Within r2SCAN meta-GGA, WTiRu2O8 [Cmm2, No. 35] is found to have a density of states within about 0.4 eV of the Fermi level of 0.368 states/eV per atom.

Within DFT-LDA, HfTi3N4 [Pm-3m] is found to have a density of states within about 0.4 eV of the Fermi level of 0.405 states/eV per atom, a shear modulus (Hill average) of 200.7 GPa, a Young's modulus (Hill average) of 494.9 GPa, an energy of mixing from TiN and HfN in the Fm-3m structure of 39.94 meV/atom, a Poisson's ratio (Hill average) of 0.233 and a longitudinal speed of sound in a polycrystal of 8.441 km/s.

Within DFT-LDA, a neutral cobalt-on-nickel antisite defect in CoNiSi4 [R-3m, No. 166] (supercell of 24 atoms) is found to have a density of states within about 0.4 eV of the Fermi level of 0.217 states/eV per atom.

The neutral platinum vacancy in moncheite (platinum ditelluride) (supercell of 27 atoms) was studied in PBE+D3(BJ), where its density of states within about 0.4 eV of the Fermi level equals 0.440 states/eV per atom.

Within DFT (PBEsol), a tungsten dopant on a niobium site in TaNbC [P3m1, No. 156] (1 out of 9) is found to have a density of states within about 0.4 eV of the Fermi level of 0.355 states/eV per atom.

Within DFT (PBEsol), RuAl (ruthenium aluminide) [R-3m, No. 166] (at a (111) biaxial strain of +1%) is found to have a density of states within about 0.4 eV of the Fermi level of 0.743 states/eV per atom.

Within optB86b-vdW, maldonite (Au2Bi) (remark: doubtful) is found to have a density of states within about 0.4 eV of the Fermi level of 0.230 states/eV per atom.

A manganese dopant on a copper site (next to 6 Cu and 6 Rh) in Rh3AgCu4 [P3m1, No. 156] (6.25% Mn doping) was studied in DFT (PBEsol), where its density of states within about 0.4 eV of the Fermi level equals 0.844 states/eV per atom and its spin polarisation near the Fermi level equals 4.20 %.

Within LDA (VWN), Au5CuSn6 [R-3, No. 148] is found to have a density of states within about 0.4 eV of the Fermi level of 0.365 states/eV per atom.

Within DFT (PBEsol), F substituting for O (site 4 of 4) in Re3MoO12 [P4/mmm] (1 in 24) is found to have a density of states within about 0.4 eV of the Fermi level of 0.226 states/eV per atom.

Within DFT (PBEsol), a sheet of ZrPt2Se3Te3 is found to have a density of states within about 0.4 eV of the Fermi level of 0.272 states/eV per atom.

The neutral nitrogen vacancy in WMoN2 [P63/mmc, No. 194] (supercell of 32 atoms) was studied in DFT (PBEsol) (remark: doubtful: the average over energy may be far from the value at the Fermi level itself, and can even change the other way), where its density of states within about 0.4 eV of the Fermi level equals 0.386 states/eV per atom.

Within AM05, a neutral native bismuth interstitial in zinc-blende gallium bismuthide (supercell of 32 atoms) is found to have a density of states within about 0.4 eV of the Fermi level of 0.152 states/eV per atom.

A neutral oxygen interstitial defect in LaPd2Sb2 [P4/nmm, No. 129] (supercell of 30 atoms) was studied in DFT (PBEsol), where its density of states within about 0.4 eV of the Fermi level equals 0.420 states/eV per atom.

Within DFT-LDA, a carbon dopant on a nitrogen site in Na2NBr [P-6m2, No. 187] (1 out of 8) is found to have a density of states within about 0.4 eV of the Fermi level of 0.266 states/eV per atom.

Within LAK, La2Zn6SnGe2 [Amm2] is found to have a density of states within about 0.4 eV of the Fermi level of 0.157 states/eV per atom.

Within WC, a silicon dopant on a gallium site (site 3 of 3) in Ga3AlAs2Bi2 [Pm, No. 6] (16.7% Si doping) is found to have a density of states within about 0.4 eV of the Fermi level of 0.178 states/eV per atom.

Sr2TiNbO6 [P4/mmm, No. 123] was studied in r2SCAN+D3(BJ)-ATM, where its density of states within about 0.4 eV of the Fermi level equals 0.200 states/eV per atom.

Within DFT (PBE), TaNbP2 [P-6m2, No. 187] is found to have a density of states within about 0.4 eV of the Fermi level of 0.534 states/eV per atom.

In the lab, BaCr2As2 (I4/mmm) shows an ordered moment of 1.88 μB (ThCr2Si2 type tetragonal, for Cr, 2 K, powder neutron diffraction). BaCr2As2 [I4/mmm, No. 139] was studied in DFT (PBEsol) (remark: not the ground state), where its density of states within about 0.4 eV of the Fermi level equals 0.923 states/eV per atom, its spin polarisation near the Fermi level equals 7.19 % and its largest spin moment on one atom equals 1.701 μB.

Within r2SCAN meta-GGA, the neutral molybdenum vacancy in MoAl2 [P4/mmm, No. 123] (biaxially strained by +0.75% in the (001) plane, cell of 48 atoms) is found to have a density of states within about 0.4 eV of the Fermi level of 0.462 states/eV per atom.

A nitrogen dopant on an oxygen site in AgVOSe [Pmm2, No. 25] (25% N doping) was studied in r2SCAN meta-GGA, where its density of states within about 0.4 eV of the Fermi level equals 0.331 states/eV per atom, its spin polarisation near the Fermi level equals 93.52 %, its net spin moment of the cell equals 6.997 μB and its largest spin moment on one atom equals 1.928 μB.

Within DFT (PBE), Sn2CGe [R3m, No. 160] is found to have a density of states within about 0.4 eV of the Fermi level of 0.186 states/eV per atom.

Within r2SCAN meta-GGA, N substituting for H in Li4RhH4 [I4/m] (1 in 16) is found to have a density of states within about 0.4 eV of the Fermi level of 0.124 states/eV per atom.